Simulation summary

1. ferroelectric LiNbO3 in R3c, at 1.5 GPa: HSE06@PBE calculated band gap 5.48 eV; vs experiment: LiNbO3 (R3c) at ambient pressure: band gap = 4.0 eV (approximate value)
2. CdZnSSe in #26, +2.4% [010] uniaxial strain: MACE-MPA-0 (machine-learned potential) strain energy per atom 2.441 meV/atom, σ (uniaxial, tension positive) 1.325 GPa
3. NaCuSe in #129, +2% [110] uniaxial strain: DFT (PBEsol) cell length a 4.049 Å, c lattice constant 6.783 Å, density 4.944 g/cm3, average nearest-neighbor distance 2.654 Å, distance from copper to the closest atom in its first coordination shell 2.514 Å, maximum distance from Cu to its first-shell neighbors 2.514 Å; vs experiment: unstrained NaCuSe (P4/nmm): a = 4.1, c = 6.82 Å (diffraction)
4. AlIn$_2$N$_3$ in #9: DFT-LDA calculated smallest valence-to-conduction band gap at the same k-point 0.751 eV
5. ordered GaAs$_{0.8}$Sb$_{0.2}$ in #8: GFN1-xTB (tight binding) average volume per atom 25.0 A^3/atom
6. Ca$_5$Mn$_4$O$_9$ in #8: PBE+U average volume per atom 12.8 A^3/atom
7. ordered Sn$_{0.5}$Ge$_{0.5}$ in #12: PET-OMat-S (machine-learned potential) VRH shear modulus G 17.54 GPa, VRH-averaged elastic modulus E 46.93 GPa
8. Ag$_2$InSn in #156, +1% isotropic strain within the (0001) plane: SevenNet-0 (machine-learned potential) average volume per atom 22.9 A^3/atom
9. Ca$_2$ZrSnO$_6$ in #25: MACE-MPA-0 (machine-learned potential) formation enthalpy -2.78 eV per atom
10. WMoS3Se in Cm, +3% biaxial strain in the (100) plane, other dimensions held: DFT-LDA (remark: doubtful: the gap is so narrow that the bands may be inverted) hole effective mass (harmonic mean over directions) 0.633 m0
11. Ga4TeSeS2, two-dimensional crystal: DFT (r2SCAN) average electron effective mass 0.23 m0
12. Cu4GeSiSb4 in Amm2: DFT (PBEsol) density 7.087 g/cm3, average nearest-neighbor distance 2.426 Å, cell length a 10.31 Å, unit-cell parameter b 3.125 Å, c lattice constant 12.25 Å, mean first-shell distance ⟨R⟩ for the Cu site 2.749 Å
13. PbVN$_2$F$_2$ in #6: DFT (PBEsol) average volume per atom 13.9 A^3/atom
14. LaGa2 in P6/mmm: rev-vdW-DF2 lowest zone-center optical phonon frequency (negative if imaginary) -54.85 cm⁻¹
15. ZrSnSe$_4$ in #65, at a pressure of 1.5 GPa: DFT (r2SCAN) maximum distance from Se to its first-shell neighbors 2.765 Å, dilatation ΔV/V -2.261 %
16. CaCoO$_2$ in #123, +2% [100] uniaxial strain: DFT (PBEsol) DOS near E$_F$ (about ±0.2 eV) 0.730 states/eV per atom, average electron speed at the Fermi level 2.842 10⁵ m/s, spin polarisation near the Fermi level -75.25 %, largest local magnetic moment (spin contribution) 1.792 μ_B, strain energy per atom 2.668 meV/atom, σ (uniaxial, tension positive) 3.697 GPa
17. Bi$_5$SbSeTe$_8$, 2D slab, both in-plane lattice constants changed by -1%: DFT (r2SCAN) calculated smallest valence-to-conduction band gap at the same k-point 1.366 eV
18. 4H-ZnSe in P63mc: DFT (PBE) average volume per atom 23.8 A^3/atom; vs experiment: ZnSe (F-43m): volume = 22.55 Å³/atom (diffraction)
19. ordered ZnS$_{0.6}$Se$_{0.4}$ in #160, at a pressure of 2 GPa: r2SCAN+D3(BJ)-ATM hole effective mass (harmonic mean over directions) 0.391 m0
20. cuprite-type Ag$_2$O: DFT (PBEsol) cell length a 4.704 Å, density 7.396 g/cm3, average nearest-neighbor distance 2.037 Å, distance from silver to the closest atom in its first coordination shell 2.037 Å, maximum distance from Ag to its first-shell neighbors 2.037 Å; vs experiment: a = 4.72 Å (cuprite), density = 7.1 g/cm³ (293 to 298 K)
21. In$_3$Ga$_3$WO$_{12}$ in #146: DFT (PBE) hole effective mass (harmonic mean over directions) 4.397 m0
22. orthorhombic tridymite (SiO2) in C2221, +3% uniaxial strain along [010]: Vashishta (force field) average volume per atom 14.6 A^3/atom; vs experiment: unstrained SiO2 (C2221): volume = 15.08 Å³/atom (diffraction)
23. WMoO5 in Amm2, -1% biaxial strain in the (100) plane: DFT (PBE) maximum distance from Mo to its first-shell neighbors 2.188 Å, relative change in the (100) interplanar spacing 0.119 %
24. Cu$_2$MnPtS$_4$ in #121: MACE-MPA-0 (machine-learned potential) C44 24.72 GPa, isotropic Poisson ratio (VRH) 0.399, polycrystalline longitudinal sound velocity 3.986 km/s, transverse sound velocity v$_t$ of the polycrystalline aggregate 1.637 km/s, Θ$_D$ (elastic) 208.1 K
25. NbWMo$_2$S$_8$ in #44: vdW-DF average volume per atom 20.2 A^3/atom
26. AgCuAs2S2 in Pmn21, -1% uniaxial strain along [100]: DFT (PBEsol) calculated band gap 0.00 eV
27. BaAl$_2$SnO$_6$ in #155, at a pressure of 2.5 GPa: WC (remark: doubtful: the gap is so narrow that the bands may be inverted) hole effective mass (harmonic mean over directions) 0.990 m0
28. V2W3C2N3 in Pm, +3% biaxial strain in the (001) plane: DFT-LDA maximum distance from W to its first-shell neighbors 2.202 Å, relative change in the (001) interplanar spacing -1.324 %
29. Ti$_6$GaPb in #187: PET-OMat-S (machine-learned potential) VRH shear modulus G 35.00 GPa, VRH-averaged elastic modulus E 95.09 GPa, C11 153.7 GPa, C12 108.8 GPa, C13 72.84 GPa, C33 192.8 GPa
30. Bi3SbSeTe5 in Cm: GFN1-xTB (tight binding) lowest zone-center optical phonon frequency (negative if imaginary) 28.10 cm⁻¹
31. ordered In$_{0.25}$Ga$_{0.75}$S in #156: PBE+D3 average electron effective mass 0.18 m0
32. Hf$_2$Ti$_2$AlN$_3$ in #164: SCAN DOS near E$_F$ (about ±0.4 eV) 0.273 states/eV per atom